formula  space group  system  method  remark  result  observed
Fe2Ni  I4/mmm  at 3 GPa  WC  -  average volume per atom 10.8 Å³ per atom  -
Br1 Nb1 Sb1  P-6m2  -  MS2  -  electronic DOS in a window of about ±0.2 eV centered on the Fermi energy 0.683 states/eV per atom  -
Au1 Na1 Se1  P4/nmm  -  PET-OMat-S (machine-learned potential)  -  min. optical phonon freq. at Γ (imag. as negative) -77.70 cm^-1  -
Al5P3As2  R3m  -  PBE  without LO-TO splitting  highest phonon wavenumber at q = 0 (without LO–TO splitting) 446 cm^-1  -
cuprite-type silver(I) oxide  -  at 2 gigapascals  LDA  -  min. optical phonon freq. at Γ (imag. as negative) 39.04 cm^-1  -
Al3 As1 Se3  R3m  -  r²SCAN  -  density 3.983 g/cc; average nearest-neighbor distance ⟨d_NN⟩ 2.576 Å; unit-cell parameter a 7.851 Å; cell parameter along the c axis 9.204 Å; mean bond length between the Al site and its 14 nearest neighbours 3.518 Å  -
Ga3 In1 S1 Se3  P3m1  at 1.5 gigapascals  LDA  -  hole effective mass (harmonic mean over directions) 0.148 m_0  -
FeGaO3  R32  -  PBEsol  not the ground state  highest spin moment of any atom 3.680 μ_B  FeGaO3 (Pc2_1n, Pna21): ordered moment 3.9 μB (for Fe, Fe1 site)
rock-salt lithium bromide  Fm-3m  -  r²SCAN  -  average volume per atom 20.6 Å³ per atom  volume 20.81 Å³/atom (diffraction)
beryllium silicon nitride (BeSiN2)  P-6m2  -  PBE  -  min. optical phonon freq. at Γ (imag. as negative) -465.4 cm^-1  -
BiFeO3  R3m  -  r²SCAN  -  magnetic moment per atom 0.87 μ_B/atom  BiFeO3 (perovskite): saturation moment per atom 0.01 μB (in a saturating field, 5 K, weak ferromagnetism of canted antiferromagnet, epitaxial film, SQUID magnetometry)
Al2 Ta1 Ti1  Pmmm  at 3 gigapascals  EAM (force field)  doubtful: it relaxed to a cell whose proportions differ from the given one's by over 8%  average volume per atom 17.1 Å³ per atom  -